Cd3Ni (space group Pm-3m) by PBEsol -> K_0 99 GPa
indium mononitride (InN) (space group F-43m) by PBE -> K_0 124 GPa; vs experimental value: InN (wurtzite, P63mc): bulk modulus = 139 GPa (X-ray)
ZrLaKO4 (space group P4/nmm) by PBEsol -> K_0 91 GPa
ZnHg2S2Se (space group P3m1) by PBE -> K_0 51 GPa
InGaP2 (space group P-4m2) by PBE -> K_0 67 GPa
CaCdMg2Se4 (space group Cm) by PBEsol -> K_0 43 GPa
In3GaN3As (space group P3m1) by PET-OMAD-S (machine-learned potential) (remark: doubtful: the cell is unstable against strain in DFT) -> K_0 101 GPa
face-centered cubic nickel by LDA -> K_0 271 GPa; vs experimental value: bulk modulus = 190.3 GPa (mean of published measurements)
Al2NiRh (space group P4/mmm) by PET-OMat-S (machine-learned potential) -> K_0 172 GPa
Zn5CdSe6 (space group P3m1) by PET-OMAD-S (machine-learned potential) -> K_0 59 GPa
α-quartz SiO2 (space group P3221) by PBEsol -> K_0 32 GPa; vs experimental value: bulk modulus = 39 GPa (α-quartz)
In2PAs (space group P-4m2) by RPBE -> K_0 50 GPa
calcium metaniobate (CaNb2O6) (space group Fm-3m) by r2SCAN -> K_0 204 GPa
ZnAuLa2 (space group P4/mmm) by PET-OMat-S (machine-learned potential) -> K_0 51 GPa
rock-salt hafnium(III) nitride (space group Fm-3m) by r2SCAN -> K_0 292 GPa; vs experimental value: bulk modulus = 306 GPa (rock salt)
fcc cobalt metal by EAM (force field) -> K_0 176 GPa; vs experimental value: bulk modulus = 187 GPa (fcc)
w-aluminium nitride by LDA -> K_0 203 GPa; vs experimental value: bulk modulus = 210 GPa (wurtzite, derived from measured elastic constants)
PdPtGeSi (space group Cm) by PET-OMAD-S (machine-learned potential) -> K_0 160 GPa
Y3Sc3FeSb2 (space group Amm2) by PET-OMat-S (machine-learned potential) -> K_0 62 GPa
ZnAl2Se4 (space group Fd-3m) by PET-OMAD-S (machine-learned potential) -> K_0 72 GPa; vs experimental value: ZnAl2Se4 (defect chalcopyrite, I-4): bulk modulus = 43.7 GPa (second-order Birch-Murnaghan fit, high-pressure X-ray diffraction)
AlB5As6 (space group P-6m2) by SevenNet-l3i5+D3(BJ) (machine-learned potential) -> K_0 47 GPa
Al2GaAs3 (space group P3m1) by PBE+D4 -> K_0 72 GPa
Hg2CdSe3 (space group P3m1) by PBE -> K_0 43 GPa
dicobalt phosphide (Co2P) (space group Fm-3m) by LDA -> K_0 265 GPa
Nb2AlC MAX phase (space group P63/mmc) by PBEsol -> K_0 187 GPa; vs experimental value: bulk modulus = 208 GPa (powder, synchrotron X-ray diffraction in diamond-anvil cell)
NbTaC2 (space group P4/mmm) by PET-MAD-S 1.6 (machine-learned potential) -> K_0 235 GPa
CoRuB2 (space group P21/m) by MACE-MPA-0 (machine-learned potential) -> K_0 323 GPa
dhcp palladium (space group P63/mmc) by WC -> K_0 210 GPa; vs experimental value: Pd (Fm-3m): bulk modulus = 180.8 GPa (298 K, isothermal)
Zr6CuZn (space group Pm-3) by SevenNet-0 (machine-learned potential) -> K_0 93 GPa
Ni3Fe3Mn2 (space group Pmm2) by PET-OMat-S (machine-learned potential) -> K_0 102 GPa
half-Heusler SnPtZr by PBEsol -> K_0 149 GPa
MoSeTe (space group P-6m2) by rev-vdW-DF2 -> K_0 45 GPa